## TiLuSbO<sub>6</sub> in P312, keeping the LuHfSbO<sub>6</sub> lattice
PBEsol+DMFT results
largest lasting magnetic moment of any d shell in the paramagnetic regime: 0.019 μ_B
largest instantaneous d-shell moment m<sub>inst</sub>: 1.134 μ_B

## Cr<sub>3</sub>N<sub>2</sub> in R-3m, -2.4% axial strain along [1-100] at fixed cross-section
MACE-MPA-0 (machine-learned potential) results
wavenumber of the lowest-lying optical phonon at the Brillouin zone centre (negative if imaginary): 143.8 cm-1

## Ag2ZnSnS4 in I-4
r2SCAN+D3(BJ)-ATM results
volume per atom: 22.7 Å³ per atom

## CaAu2SiSTe3 in Cm
r2SCAN+D3(BJ)-ATM results
remark: doubtful
⟨ε<sub>∞</sub>⟩: 9.508
isotropically averaged refractive index n(λ → ∞): 3.083

## TaNb5Fe2 in I4/mmm
PBEsol+SOC results
magnetic moment per atom: 0.14 μB/atom

## YPd2Al in P63/mmc, at 9 GPa
CHGNet 0.3.0 (machine-learned potential) results
remark: without LO-TO splitting
highest-frequency Γ mode without LO–TO splitting: 229 cm-1

## Li2GaBS4 in I-4
r²SCAN results
a: 5.475 Å
lattice parameter c: 9.297 Å
density: 2.654 g/cc
mean nearest-neighbor separation: 2.107 Å

## Ir<sub>2</sub>Nb<sub>3</sub>Ti<sub>3</sub> in R32
MACE-MPA-0 (machine-learned potential) results
Hill shear modulus: 42.75 GPa
Hill-averaged Young's modulus: 119.0 GPa
C<sub>11</sub>: 235.1 GPa
C<sub>12</sub>: 151.7 GPa
C<sub>13</sub>: 156.8 GPa
C<sub>33</sub>: 257.6 GPa

## NbIr3 in P63/mmc
PET-OMat-S (machine-learned potential) results
volume per atom: 15.2 Å³ per atom
experiment: NbIr3 (Pm-3m): volume = 14.72 Å³/atom (diffraction)

## SnAu<sub>4</sub>Pd in C2/m, +0.75% isotropic strain within the (010) plane
BEEF-vdW results
electronic density of states near the Fermi level (within about 0.2 eV): 0.360 states/eV per atom

## PtZrTiSe<sub>6</sub> in P312
vdW-DF2 results
electron effective mass m*: 1.36 m0

## SnGeSi<sub>6</sub> in P3m1
PET-MAD-S 1.6 (machine-learned potential) results
wavenumber of the lowest-lying optical phonon at the Brillouin zone centre (negative if imaginary): 56.50 cm-1

## GaNaFr<sub>2</sub>Cl<sub>3</sub>F<sub>3</sub> in Fmm2
r2SCANh results
remark: doubtful: it includes the strain energy of another functional's geometry
ΔH<sub>mix</sub> relative to Fr<sub>2</sub>NaGaF<sub>6</sub> (Fm-3m) and Fr<sub>2</sub>NaGaCl<sub>6</sub> (Fm-3m): 58.82 meV/atom

## SnPb<sub>4</sub>Te<sub>5</sub> in R-3m
r2SCAN+rVV10 results
volume per atom: 33.7 Å³ per atom

## IrRhIn2 in Fm-3m
r²SCAN results
electronic density of states near the Fermi level (within about 0.2 eV): 0.543 states/eV per atom
average band velocity magnitude at E<sub>F</sub>: 4.103 10⁵ m/s
orientationally averaged unscreened plasma frequency: 4.912 eV
ρ<sub>0λ</sub> averaged over transport directions: 14.21 10⁻¹⁶ Ω m²

## hafnium indium carbide in R-3m
r²SCAN results
electronic density of states near the Fermi level (within about 0.2 eV): 0.214 states/eV per atom
average band velocity magnitude at E<sub>F</sub>: 6.913 10⁵ m/s

## Sr2SeI2 in P-3m1
LDA results
incompressibility: 21 GPa

## cubic CaSiO3 perovskite in Pm-3m, +2% uniaxial strain along [001], other dimensions held
HSE06 results
calculated band gap: 5.53 eV

## CaZn7O8 in P3m1, +1.5% biaxial strain in the (10-10) plane
r²SCAN results
energy relative to the unstrained structure: 2.740 meV/atom
average in-plane normal stress (+ tensile, − compressive): 2.377 GPa

## Cu2Ag2Zn in I4/mmm
optB86b-vdW results
formation energy from the elements: 0.00 eV atom⁻¹

## Cr<sub>3</sub>N in P6<sub>3</sub>22
HSE06 results
wavenumber of the lowest-lying optical phonon at the Brillouin zone centre (negative if imaginary): -101.0 cm-1

## Zr<sub>2</sub>CaTeO<sub>8</sub> in Cmmm, (001) plane strained biaxially by +3%, remaining dimensions unchanged
SevenNet-l3i5+D3(BJ) (machine-learned potential) results
remark: without LO-TO splitting
highest-frequency Γ mode without LO–TO splitting: 707 cm-1

## MoHf<sub>2</sub>CN<sub>2</sub> in Imm2
PBEsol results
remark: without LO-TO splitting
highest-frequency Γ mode without LO–TO splitting: 683 cm-1

## MgCa<sub>2</sub>S<sub>3</sub> in P-3m1
PBEsol results
remark: without LO-TO splitting
highest-frequency Γ mode without LO–TO splitting: 342 cm-1

## GaInS<sub>2</sub> in Pmn2<sub>1</sub>
PBEsol results
remark: doubtful: it relaxed to a cell whose proportions differ from the given one's by over 8%
electron effective mass m*: 0.26 m0

## Al<sub>2</sub>Ga<sub>3</sub>BN<sub>6</sub> in P3m1
PBEsol results
wavenumber of the lowest-lying optical phonon at the Brillouin zone centre (negative if imaginary): 82.86 cm-1
⟨ε<sub>∞</sub>⟩: 5.353
isotropically averaged refractive index n(λ → ∞): 2.314
birefringence n<sub>∥</sub> − n<sub>⊥</sub> relative to the optic axis: -0.025

## CaSn3O4 in P-62c
MACE-MPA-0 (machine-learned potential) results
remark: without LO-TO splitting
highest-frequency Γ mode without LO–TO splitting: 571 cm-1

## Nb<sub>2</sub>TaC<sub>2</sub> in R-3m
r2SCAN+D3(BJ)+SOC results
formation energy from the elements: -0.70 eV atom⁻¹

## Ga<sub>2</sub>In<sub>2</sub>STe<sub>3</sub> in P3m1
LDA results
volume per atom: 29.4 Å³ per atom

## VTa<sub>5</sub>Se<sub>4</sub> in Cmmm
HISS results
remark: doubtful
electronic density of states near the Fermi level (within about 0.4 eV): 0.351 states/eV per atom

## BeMgGe<sub>2</sub>As<sub>2</sub>P<sub>2</sub> in C2
PBEsol results
directional harmonic mean hole mass ⟨1/m<sub>h</sub>*⟩⁻¹: 0.224 m0
Hill shear modulus: 38.31 GPa
Hill-averaged Young's modulus: 97.43 GPa
max. Γ phonon freq. (computed cell): 508.4 cm-1
ΔH<sub>mix</sub> relative to MgBeGe<sub>2</sub>P<sub>4</sub> (I-4) and MgBeGe<sub>2</sub>As<sub>4</sub> (I-4): 3.875 meV/atom
polycrystalline Poisson's ratio ν (Hill average): 0.272

## Nb2S in P4/nmm
rev-vdW-DF2 results
volume per atom: 17.3 Å³ per atom